First-principles data

PBE0 predicts that Ag₂MgSnCl₆ (space group R3) has a calculated min. direct gap of 5.136 eV, a modulus of rigidity (Hill average) of 9.09 GPa, an E_VRH of 25.23 GPa, an elastic modulus C11 of 54.75 GPa, an elastic modulus C12 of 33.02 GPa and an elastic modulus C13 of 30.68 GPa.
SCAN0 predicts that mercury selenide (space group P3₂21) (uniaxial strain ε = -0.75% along [1-100]) has a calculated min. direct gap of 2.932 eV. In the lab, unstrained HgSe (F-43m) shows a band gap of 0.0 eV (zero-gap material).
r2SCAN+D4 gives rock-salt calcium oxide (space group Fm-3m) (+5.4% [110]/[001] shear strain) a calculated min. direct gap of 4.463 eV. When unstrained CaO (Fm-3m) is measured, the smallest direct gap is 7.08 eV (assigned to Γ though others put the least direct gap at X, at an unstated temperature).
HISS predicts that InAl₃As₂Sb₂ (space group R3m) has a calculated min. direct gap of 1.506 eV.
HSE06+D3(BJ) predicts that SiSSe (space group Cmmm) (pressure: 8 GPa) has a calculated min. direct gap of 2.157 eV.
HISS predicts that chalcopyrite CdSnP2 (space group I-42d) (+3% shear strain between [110] and [001]) has a calculated min. direct gap of 1.588 eV, an elastic strain energy of 3.437 meV/atom and a σ_shear of 1.466 GPa. As measured, unstrained CdSnP2 (I-42d) has a band gap of 1.16 eV (300 K, reflectance spectra).
B3LYP predicts that K₂ZnGeCl₆ (space group R3) (biaxial ε_∥ = +1.5%, (10-10) plane) has a calculated min. direct gap of 5.259 eV, an elastic strain energy of 0.535 meV/atom and a direction-averaged in-plane stress σ_ip (positive for tension) of 0.162 GPa.
HSE06 hybrid DFT gives MgZn2S2Se (space group I-4m2) (+0.75% shear strain between [110] and [001]) a calculated min. direct gap of 3.162 eV.
r2SCAN meta-GGA predicts that KCuCl2 (space group I-42d) (+1.5% biaxial strain in the (001) plane) has a calculated min. direct gap of 1.744 eV.
HSE06 hybrid DFT gives cadmium silicon phosphide (space group I-42d) a calculated min. direct gap of 2.007 eV. As measured, CdSiP2 (I-42d) has a smallest direct gap of 2.75 eV (chalcopyrite, 300 K, A, B, C transitions unresolved, electroreflectance).
r2SCAN0 predicts that SrMo₂O₄ (space group I4₁/amd) has a calculated min. direct gap of 3.841 eV and a largest local magnetic moment (spin contribution) of 1.903 Bohr magnetons.
HSE06 hybrid DFT gives LiBa₄AuC₂O₁₀ (space group I-42m) a calculated min. direct gap of 4.049 eV, a harmonic mean of the directional hole effective masses of 5.213 m0, a modulus of rigidity (Hill average) of 32.22 GPa, an E_VRH of 83.78 GPa, an elastic modulus C11 of 139.4 GPa and an elastic modulus C12 of 41.07 GPa.
PBE0-1/3 gives CdGa2GeAs4 (space group I-42m) a calculated min. direct gap of 1.998 eV.
AK13 predicts that Ga₃AlPAs₃ (space group R3m) (biaxial ε_∥ = -1.2%, (11-20) plane) has a calculated min. direct gap of 1.831 eV.
r2SCAN meta-GGA predicts that AlAsO4 (space group I-4) (+3% biaxial strain in the (001) plane, other dimensions held) has a calculated min. direct gap of 5.136 eV.
HSE06 hybrid DFT gives BaSi₆N₈O (space group Imm2) a calculated min. direct gap of 5.650 eV.
GW (G0W0 from r2SCAN) predicts that YCuSnSe₂S (space group Cc) ((100) plane strained biaxially by +2.4%, remaining dimensions unchanged) has a calculated min. direct gap of 1.943 eV.
r2SCAN+D3(BJ) gives Mg₅SeTe₄ (space group I-4m2) (in the Mg₅STe₄ lattice) a calculated min. direct gap of 3.002 eV.
PBE0 predicts that Li2LaAlO4 (space group I-42m) (+1.6% biaxial strain in the (110) plane) has a calculated min. direct gap of 7.359 eV.
HSE06 hybrid DFT gives CdMgZnSSe₂ (space group Cc) (uniaxial strain ε = -1.5% along [010]) a calculated min. direct gap of 2.693 eV.
r2SCAN+D3(BJ)-ATM gives VNO₂F₆ (space group Cmmm) a calculated min. direct gap of 3.578 eV.
DFT (PBEsol) gives ScInS₂ (space group P6₃/mmc) a calculated min. direct gap of 1.215 eV.
r2SCAN+D3(BJ) gives MgCd₂Zn₂O₅ (space group R3m) a calculated min. direct gap of 0.715 eV.
r2SCAN meta-GGA gives MgZn₂Se₃ (space group Cmc2₁) (in the MgZn₂S₃ lattice) a calculated min. direct gap of 3.147 eV.